| formula | space group | method | remark | result | experiment |
|---|---|---|---|---|---|
| GdRh2Si2 | I4/mmm | LAK | - | average volume per atom 16.8 Å³ per atom | - |
| tetragonal SrAuSi$_3$ | I4mm, No. 107 | BLYP | - | speed of sound for longitudinal waves 4.22 km/s; shear-wave speed 2.25 km/s; Debye temperature θ$_D$ 270 K | Debye temperature 410 K (BaNiSn3 type, polycrystal, calorimetric, specific heat) |
| orthorhombic CsNbB$_2$O$_6$ | Pmn2$_1$, No. 31 | HSE06 hybrid DFT | - | formation enthalpy -2.61 eV per atom | - |
| cubic spinel cadmium chromite | - | revPBE+D3 | without LO-TO splitting | top zone-centre optical mode 662 cm-1 | highest zone-centre phonon 647 cm⁻¹ (cubic spinel, single crystal, 290 K, Raman scattering) |